First-principles data

| Compound | Space group | Case | Method | Remark | Result | observed |
|---|---|---|---|---|---|---|
| Ti2NbCoIr2Al6 | Amm2 | - | DFT-LDA | doubtful: it includes the strain energy of another functional's geometry | Ti3CoIr2Al6–Nb3CoIr2Al6 mixing energy (Cmmm endmembers as reference) -12.81 meV/atom | - |
| cubic perovskite CsCaCl3 | Pm-3m | - | B3PW91 | - | calculated minimum direct band gap 7.269 eV | - |
| h-BN | - | uniaxially strained by +1% along [11-20], zero transverse strain | r2SCAN+rVV10 | - | strain energy 2.397 meV/atom; applied uniaxial stress (σ > 0 for tension) 9.103 GPa | - |
| CaMnCr4Se8 | F-43m | uniaxially strained by -1% along [111] | DFT (PBEsol) | without LO-TO splitting | maximum zone-center phonon frequency (no LO-TO splitting) 289 cm-1 | - |
| Ga4Al2BSb7 | R3m | - | DFT (PBEsol) | - | cell volume per atom 27.2 Å³ per atom | - |
| rutile TiO2 | P42/mnm | - | SCAN | - | cell volume per atom 10.4 Å³ per atom | volume 10.41 Å³/atom (diffraction) |
| Ba2ScAuO4 | P4/mmm | - | DFT-LDA | - | lowest q = 0 optical phonon frequency ν_opt (minus sign if imaginary) 71.16 cm-1; one-third of the trace of the high-frequency dielectric tensor 5.037; n_∞ (orientational average) 2.244; birefringence Δn (n_e − n_o) 0.159 | - |
| BaInCu2 | R3m | - | SevenNet-l3i5 (machine-learned potential) | - | bulk elastic modulus 44 GPa | - |
| B2 RhAl | Pm-3m | -2% biaxial strain in the (110) plane | DFT (PBEsol) | - | cell volume per atom 12.8 Å³ per atom | - |
| Ag2NaInI4 | P2/m | on the lattice of K2NaInI4 | DFT (PBEsol) | without LO-TO splitting | maximum zone-center phonon frequency (no LO-TO splitting) 113 cm-1 | - |
| LaPtCu4 | P-6m2 | cell parameters taken from SrPtCu4 | DFT (r2SCAN) | - | out-of-plane (c-axis) ρλ product 9.882 10⁻¹⁶ Ω m² | - |
| InGaAl2N4 | P-42m | +0.8% equibiaxial strain in (110) | PET-OMat-S (machine-learned potential) | - | isotropic average of the lattice thermal conductivity tensor at 300 K 72.63 W/(m K); κ_L perpendicular to c at 300 K 78.66 W/(m K); lattice thermal conductivity in the c direction at 300 K 60.56 W/(m K); Tr(κ_L)/3 at 300 K with zero isotopic mass variance 73.99 W/(m K) | - |